When tetragonal Fe2WO6 (P4_2/mnm, No. 136) is calculated with DFT (r2SCAN), the volume is 10.6 Å³ per atom. In the lab, Fe2WO6 (Pbcn) shows a volume of 10.59 Å³/atom (diffraction). We ran HSEsol on Mg4HgCd8Zn3Te16 (I-4) and found that its net magnetic moment μ is 0.00 μB/atom.